Simulation summary

According to SevenNet-0 (machine-learned potential), MgCd2Zn2O5 in P1 has a formation energy per atom of -1.51 eV atom⁻¹.
In the lab, NaNbO3 (Pm-3m) shows a volume of 12.24 Å³/atom (diffraction). According to SCAN0, NaNbO3 in Pm-3m has a volume per atom of 12.0 Å³ per atom.
At the r²SCAN level, triclinic lanthanum sodium bismuth sulfide (LaNa2BiS4) in P-1 (uniaxial [001] strain of -3%) shows an average electron effective mass of 0.92 m_e.
At the PBEsol+SOC level, AlB2-type plutonium diboride in P6/mmm (remark: not the ground state) shows a density of electronic states g(E) within roughly 0.2 eV on either side of the Fermi level of 1.322 states/eV per atom, a largest local spin magnetic moment μ_spin of 3.147 μ_B and a largest single-atom μ_orb (magnitude) of 1.732 μ_B.